Simulation summary

Calculations on YRh2P2 [P4/nmm] (-1% uniaxial strain along [001]) with DFT (r2SCAN) yield a density of states within about 0.2 eV of the Fermi level of 0.487 states/eV per atom, an energy relative to the unstrained cell of 0.948 meV/atom and a uniaxial stress, positive in tension of -1.886 GPa.

With DFT (r2SCAN), we obtain for IrFeV4Ta2 [Pm, No. 6] (uniaxially strained by +1% along [010], zero transverse strain) a density of states within about 0.2 eV of the Fermi level of 0.636 states/eV per atom, an energy relative to the unstrained cell of 2.097 meV/atom and a uniaxial stress, positive in tension of 4.453 GPa.

Calculations on InSn2AgTe4 [P2/m, No. 10] with DFT (PBEsol) yield a density of states within about 0.2 eV of the Fermi level of 0.383 states/eV per atom.

Calculations on Pt2AuSn4 [R-3m] with TPSS yield a density of states within about 0.2 eV of the Fermi level of 0.326 states/eV per atom.

As measured, unstrained MnLaGe (P4/nmm) has an ordered moment of 2.41 μB (for Mn, 280 K, neutron powder diffraction). Calculations on MnLaGe [P4/nmm, No. 129] (-2% [001] uniaxial strain) with hybrid DFT (HSE06) yield a density of states within about 0.2 eV of the Fermi level of 0.351 states/eV per atom, a spin polarisation near the Fermi level of -41.74 % and a largest spin moment on one atom of 3.958 μB.

Calculations on PdHF6 [C2/m, No. 12] with rev-vdW-DF2 yield a density of states within about 0.2 eV of the Fermi level of 0.809 states/eV per atom.

With DFT (PBEsol), we obtain for β-ZrSi [Cmcm] (+0.75% uniaxial strain along [100]) a density of states within about 0.2 eV of the Fermi level of 0.268 states/eV per atom, a mean Fermi velocity of 4.863 10⁵ m/s, an energy relative to the unstrained cell of 0.462 meV/atom and a uniaxial stress, positive in tension of 1.262 GPa.

With vdW-DF2, we obtain for Bi2GeN [P63/mmc] (on the lattice of Sc2GeN) a density of states within about 0.2 eV of the Fermi level of 0.414 states/eV per atom.

With DFT (r2SCAN), we obtain for SnPt2Sc [Cmcm, No. 63] (keeping the ScPt2Ge lattice) a density of states within about 0.2 eV of the Fermi level of 0.238 states/eV per atom.

With DFT (r2SCAN), we obtain for InAg2Ni3 [C2, No. 5] a density of states within about 0.2 eV of the Fermi level of 0.768 states/eV per atom.

Calculations on InRh6Ir [P4/mmm, No. 123] with rev-vdW-DF2 yield a density of states within about 0.2 eV of the Fermi level of 0.906 states/eV per atom.

With rMGGAC, we obtain for PbCo2Nb [Fm-3m, No. 225] (keeping the NbCo2Sn lattice) a density of states within about 0.2 eV of the Fermi level of 0.413 states/eV per atom, a mean Fermi velocity of 2.985 10⁵ m/s, a spin polarisation near the Fermi level of 96.88 % and a largest spin moment on one atom of 1.473 μB.